Calculations on monoclinic BaFe2Al2 [C2/c] with PBE yield a largest on-site spin moment of 1.960 μ_B. With LDA (VWN), we obtain for rhombohedral silver chromium diselenide [R3m] (ferromagnetic) a largest on-site spin moment of 2.733 μ_B. When AgCrSe2 (R3m) is measured, the ordered moment is 2.55 μB (for Cr, powder neutron diffraction). Calculations on orthorhombic CaFeOS [Cmc21] (pressure: 4 GPa) with PBE0 yield a largest on-site spin moment of 3.397 μ_B. With r2SCAN, we obtain for triclinic BaCr2P4O14 [P-1] a largest on-site spin moment of 2.870 μ_B. Calculations on cubic Pb2FeTeO6 [Fm-3m] with PBE yield a largest on-site spin moment of 3.653 μ_B. With PBE+U, we obtain for NaMnHfF7 [Cmcm] a largest on-site spin moment of 4.690 μ_B. Calculations on cubic double perovskite strontium nickel tungstate (under biaxial strain of -2.4% in the (111) plane, other dimensions fixed) with PBEsol yield a largest on-site spin moment of 1.594 μ_B, a strain energy of 18.08 meV/atom and an average in-plane stress (tensile positive) of -10.15 GPa. In the lab, unstrained Sr2NiWO6 (tetragonal B-site ordered double perovskite, I4/m) shows an ordered moment of 1.9 μB (for Ni, 1.5 K, neutron powder diffraction). Calculations on orthorhombic Zr2MnGeSi3 [Cmcm] with PBE yield a largest on-site spin moment of 2.260 μ_B. With r2SCAN, we obtain for cubic CoTiF6 [Fm-3m] ((001) in-plane biaxial strain of -4.5%) (remark: not the ground state) a largest on-site spin moment of 2.546 μ_B and an average in-plane stress (tensile positive) of -15.55 GPa. With PBE+U, we obtain for Gd2Zn2O5 [C2/c] a largest on-site spin moment of 6.840 μ_B. Calculations on rhombohedral Sr3NiRuO6 [R-3c] with PBE+U yield a largest on-site spin moment of 1.760 μ_B. With PBE, we obtain for LuV4P2 [P42/mnm] a largest on-site spin moment of 0.000 μ_B. With PBE+U, we obtain for hexagonal La2LuCr3O9 [P63cm] a largest on-site spin moment of 2.930 μ_B. With r2SCAN, we obtain for RbNiRhF6 [Imma] a largest on-site spin moment of 1.740 μ_B. Calculations on orthorhombic lithium manganese(III) oxide [Pmmn] with HSE06 (remark: doubtful: differences from other cells or methods may come from unequal k-meshes, smearings or other settings) yield a largest on-site spin moment of 3.243 μ_B. Measurements on LiMnO2 (Pmmn) find an ordered moment of 3.69 μB (for Mn, 11 K, neutron powder diffraction). Calculations on cubic gadolinium aluminate [Pm-3m] with r²SCAN+rVV10 yield a largest on-site spin moment of 6.753 μ_B. Experiment gives GdAlO3 (Pnma) an ordered moment of 6.1 μB (for Gd, below 0.83 of the Néel temperature, neutron diffraction). Calculations on tetragonal gadolinium vanadate [I41/amd] ((110) in-plane biaxial strain of +2%) with HSE06 yield a largest on-site spin moment of 6.847 μ_B. Calculations on double perovskite Gd2ZnTiO6 with PBE+U yield a largest on-site spin moment of 6.840 μ_B. Calculations on monoclinic CrFe3V4O16 [C2] with PBE+U yield a largest on-site spin moment of 4.310 μ_B. Calculations on a free-standing 2D crystal of cobalt chloride (uniaxial strain of +2% in the sheet plane, transverse to the shortest primitive vector) with PBE+U yield a largest on-site spin moment of 2.682 μ_B, a strain energy of 1.362 meV/atom and a uniaxial membrane stress (negative in compression) of 0.703 N/m. Calculations on orthorhombic EuFe6Al6 [Immm] with PBE+U yield a largest on-site spin moment of 6.720 μ_B. Calculations on tetragonal SbCrO3 [P4mm] (pressure: 6 GPa) with r2SCAN yield a largest on-site spin moment of 2.737 μ_B. With r²SCAN+rVV10, we obtain for LiNbO3-type manganese metastannate ((0001) in-plane biaxial strain of +2%) (remark: doubtful: differences from other cells or methods may come from unequal k-meshes, smearings or other settings) a largest on-site spin moment of 4.086 μ_B. Calculations on tetragonal Sr2NiTeO6 [I4/m] (+1% strain applied along the [001] axis) with HSE06 (remark: not the ground state) yield a largest on-site spin moment of 1.729 μ_B.